Compound  Space group  System  measured  Method  Remark  Result
AlBSb<sub>2</sub>  R3m  -  -  MACE-MPA-0 (machine-learned potential)  -  volume 23.9 Å³ per atom
HgSiNP  P3m1  uniaxial strain ∥ [11-20]: -1.5%  -  GGA-PBE  without LO-TO splitting  top optical phonon 915 cm⁻¹
GeSSe  -  two-dimensional crystal, strained -1.5% along both in-plane axes  -  MACE-MPA-0 (machine-learned potential)  -  energy relative to the unstrained cell 5.216 meV/atom; mean in-plane stress, positive in tension -1.648 N/m
ordered Si<sub>0.5</sub>Sn<sub>0.5</sub>  P2/c  -  -  LAK  -  density of states within about 0.2 eV of the Fermi level 0.391 states/eV per atom; mean Fermi velocity 10.22 10⁵ m/s
MnPtPdNi  Pmmm  -  -  PET-OMat-S (machine-learned potential)  without LO-TO splitting  top optical phonon 233 cm⁻¹
cubic BaTiO<sub>3</sub>  Pm-3m  biaxial ε<sub>∥</sub> = -1%, (001) plane  -  PET-OMat-S (machine-learned potential)  -  energy relative to the unstrained cell 2.559 meV/atom; mean in-plane stress, positive in tension -3.187 GPa
Cd<sub>3</sub>B<sub>2</sub>Sn<sub>3</sub>C<sub>2</sub>  P-6m2  biaxial ε<sub>∥</sub> = -0.8%, (0001) plane  -  GGA-PBE  doubtful  density of states within about 0.2 eV of the Fermi level 0.274 states/eV per atom
HfGeO<sub>4</sub>  C2/m  -  -  r²SCAN  doubtful  hole mass (harmonic mean over directions) 2.375 m_e
Pd3Ni3GeSi2  Pm  -  -  PET-OMat-S (machine-learned potential)  -  volume 13.2 Å³ per atom
AlF3  Pm-3m  -1% biaxial strain in the (001) plane  unstrained AlF3 (R-3c): volume = 10.90 Å³/atom (diffraction)  r2SCAN+D3(BJ)  -  volume 11.6 Å³ per atom
AlN  P6<sub>3</sub>/mmc  starting model isostructural with NiAs  AlN (F-43m): smallest direct gap = 5.93 eV (film, spectroscopic ellipsometry)  HSE06+D3(BJ)  -  calculated smallest direct gap 6.583 eV
In2AlNAs2  P3m1  -  -  GGA-PBEsol  -  volume 21.9 Å³ per atom
ZrCo<sub>2</sub>  Fd-3m  -  formation enthalpy = -107 kJ/mol, or -0.371 eV/atom (298 K, direct synthesis calorimetry)  WC  doubtful: it includes the strain energy of another functional's geometry  energy of formation -0.38 eV per atom
NbC  P6<sub>3</sub>/mmc  -  -  PET-MAD-S 1.6 (machine-learned potential)  without LO-TO splitting  top optical phonon 788 cm⁻¹
Mg<sub>2</sub>TiGeO<sub>6</sub>  R3  -  -  GW (G0W0@PBEsol)  -  calculated band gap 5.45 eV
MgI<sub>2</sub>  R-3m  -  -  revPBE+D3  -  bulk modulus 23 GPa
YSc2In3N6  C2/m  +1.5% biaxial strain in the (010) plane  -  GGA-PBEsol  -  volume 12.6 Å³ per atom
rhombohedral BiFeO3  R3c  at 2.5 GPa  BiFeO3 (R3c) at ambient pressure: density = 8.37 g/cm³; BiFeO3 (trigonal, R3c) at ambient pressure: a = 5.588, c = 13.867 Å  GGA-PBE  -  lattice constant a 5.590 Å; lattice constant c 13.81 Å; density 8.340 g/cm³; mean distance to the nearest neighbour 2.024 Å
InGaPSb  Pmm2  biaxial ε<sub>∥</sub> = +2.4%, (100) plane  -  GGA-PBE  -  lowest optical phonon at the zone centre (negative if imaginary) 57.62 cm⁻¹
La<sub>2</sub>TiBiO<sub>6</sub>  P4/mmm  -  -  revPBE  doubtful  density of states within about 0.2 eV of the Fermi level 0.487 states/eV per atom
SrC2N2Se2  C2/c  -1.2% uniaxial strain along [001]  -  PET-MAD-S 1.6 (machine-learned potential)  -  energy relative to the unstrained cell 0.347 meV/atom; uniaxial stress, positive in tension -0.433 GPa
Co<sub>3</sub>ZnF<sub>8</sub>  P2/m  uniaxial strain ∥ [010]: +3%  -  GGA-PBE  -  net moment 0.75 μB per atom
V<sub>2</sub>TaMoSi<sub>4</sub>  Pmm2  -  -  GGA-PBEsol  -  density of states within about 0.2 eV of the Fermi level 0.615 states/eV per atom
Li7TaO6  R3  +1% biaxial strain in the (0001) plane  -  GGA-PBE  doubtful  mean electron mass 2.56 electron masses